Calculated properties

orthorhombic Hf3AlN in Cmcm, #63 by r²SCAN → magnetization M 0.0 μ_B/atom
monoclinic CoCl2·2H2O in C2/m, #12 by r²SCAN → mass per unit volume 2.51 g/cm3, energy relative to competing phases 1 meV per atom, atomisation energy per atom 3.53 eV/atom; vs experimental value: density = 2.477 g/cm³ (298 K, specific gravity 25/25 C)
monoclinic LiNiO2 (lithium nickel oxide) in C2/c, #15 by r2SCAN+U → mass per unit volume 4.86 g/cm3; vs experimental value: LiNiO2 (R-3m): density = 4.78 g/cm³
rhombohedral CrO (chromium(II) oxide) in R-3m, #166 by r²SCAN → formation energy per atom -1.9 eV/atom
monoclinic Rb2LiFeO4 in C2, #5 by GGA-PBE → calculated electronic band gap 0.5 eV
Na3LiGe2O6 in C2/m by a learned potential, on a structure that the potential relaxed and DFT didn't → equilibrium volume V0 from ML force field relaxation only (no DFT relaxation) 9.69 Å³ per atom, E_f (MLIP energy and geometry, not DFT-relaxed) -2.090 eV/atom, machine-learned force field energy above the hull of competing phases (MLFF-optimised geometry, not optimised by DFT) 36 meV per atom
tetragonal HfW8Ga in P4mm, #99 by GGA-PBE → V/N 17 Å³ per atom
rhombohedral ordered ReAs0.25P0.75 in R3, #146 by r²SCAN → mass per unit volume 12.99 g/cm3, energy relative to competing phases 147 meV per atom, atomisation energy per atom 5.58 eV/atom
Rb3AuO in Cmcm by r²SCAN → V/N 32 Å³ per atom; vs experimental value: Rb3AuO (Pm-3m): volume = 33.29 Å³/atom (diffraction)
monoclinic AsO2Cl3 in Cc, #9 by r2SCAN+D4 → lattice energy (E_latt) 74.5 kJ/mol
cubic ZrNBr (zirconium nitride bromide) in P2_13, #198 by r2SCAN+rVV10 → magnetization M 0.0 μ_B/atom
orthorhombic K2NiO2 in Cmmm, #65, non-spin-polarized by r2SCAN+rVV10 → bulk modulus 73 GPa
LaCoSn in Pnma by GGA-PBE → bulk modulus 66 GPa
rhombohedral CdGeO3 (cadmium metagermanate) in R-3c, #167 by r²SCAN → magnetization M 0.0 μ_B/atom
monoclinic NaIrSbO6 in P2/c, #13 by r²SCAN → mass per unit volume 6.00 g/cm3, atomisation energy per atom 4.32 eV/atom
monoclinic Cs3Co2Fe3O10 in C2, #5 by r2SCAN+U → calculated minimum direct band gap 1.73 eV